DFT results

[hybrid DFT (HSE06)] Sn₄SiCGe₄ (P1): calculated minimum direct band gap = 0.427 eV
[r2SCAN+D4] Mg₂CdZnO₄ (P3m1) (remark: doubtful): static relative permittivity = 8
[OFR2] Sc2OsNi (P4/mmm) (remark: doubtful): DOS within ~0.2 eV of EF = 0.358 states/eV per atom
[TM] Mg2Au2Ga (Immm) (remark: doubtful: it includes the strain energy of another functional's geometry): E_form = -0.3 eV per atom
[SCAN] wurtzite indium(III) antimonide, +2.4% uniaxial strain along [0001]: average volume per atom = 35 Å³/atom [experimental value: unstrained InSb (F-43m): volume = 33.98 Å³/atom (diffraction)]
[B1WC] HgN3 (P21/c), at 1 GPa: calculated minimum direct band gap = 3.499 eV
[DFT (r2SCAN)] LaNiAs2 (P4/nmm), +1% biaxial strain in the (001) plane: a-axis length = 4.054 angstrom, cell length c = 10.02 angstrom, D_calc = 7.007 g/cm³, average nearest-neighbor distance = 2.690 angstrom, shortest La–neighbor distance in the first coordination shell = 3.167 angstrom, longest La–X distance (X = first-shell neighbor) = 3.279 angstrom
[PET-OMAD-S (machine-learned potential)] Sc₅Ag₄Zn (P4/mmm): bulk modulus K = 83 GPa
[DFT-PBEsol] Na₂Li₂TiS₂O₂ (C2/m), at 16 GPa: average volume per atom = 11 Å³/atom
[DFT (LDA)] HfTiCu (P4/nmm), +1.5% biaxial strain in the (110) plane: DOS within ~0.2 eV of EF = 0.649 states/eV per atom
[PET-OMat-S+D3(BJ) (machine-learned potential)] ZrTi₂Pt₂NiGe₃ (P1), P1 order with 56% unlike pairs: Voigt–Reuss–Hill shear modulus = 68.14 GPa, Hill Young's modulus EH = 178.7 GPa, maximum phonon frequency at Γ (simulation cell) = 307.4 cm^-1, energy relative to the Cm ordering = -1.996 meV per atom, ν_VRH = 0.312, vL (polycrystal) = 5.200 km/s
[DFT (r2SCAN)] PtAg3 (Pm-3m), at 8 GPa: average volume per atom = 16 Å³/atom
[r2SCAN+D3(BJ)] TaSeS (R3m), R3m order with 30% unlike pairs: average volume per atom = 21 Å³/atom
[DFT-PBEsol] HfZr3P4 (P-6m2), P-6m2 order with 15% unlike pairs: E_form = -1.5 eV per atom
[GFN1-xTB (tight binding)] PbGe₁₄Si (P3m1), at 1 GPa: DOS within ~0.4 eV of EF = 0.115 states/eV per atom
[DFT-PBEsol] Ta₅NbC₂As₂ (Amm2): calculated band gap = 0.0 eV
[rMS-RPBEl] manganese(II) nitride (I4/mmm) (remark: not the ground state): total magnetic moment per atom = 1.5 Bohr magnetons per atom
[DFT-PBEsol] UNi₂Si₂ (I4/mmm): D_calc = 9.550 g/cm³, average nearest-neighbor distance = 2.425 angstrom, a-axis length = 3.898 angstrom, cell length c = 9.422 angstrom, ⟨dNN⟩ (Ni site, 4-fold coordination) = 2.283 angstrom [experimental value: a = 3.97 Å]
[DFT (r2SCAN)] In2BiP (P-4m2): E_form = -0.1 eV per atom
[PBEsol+DMFT] CaWMnP₂ (I-4m2): maximum dynamically screened moment of a d shell in the paramagnetic state = 2.218 Bohr magnetons, largest instantaneous d-shell magnetic moment = 2.707 Bohr magnetons
[DFT (LDA)] zinc-blende gallium antimonide (F-43m), -2.4% biaxial strain in the (001) plane, other dimensions held: total energy per atom referenced to zero strain = 13.38 meV per atom, average in-plane stress (tensile positive) = -3.385 GPa
[DFT (r2SCAN)] CaPbTe2 (P4/mmm): calculated band gap = 1.3 eV
[r2SCAN+D3(BJ)] tetraarsenic trisulfide (R-3m) (remark: doubtful: the gap is so narrow that the bands may be crossed or inverted): calculated minimum direct band gap = 0.090 eV
[DFT (r2SCAN)] Na₂MgGeS₄ (I-42m): average volume per atom = 21 Å³/atom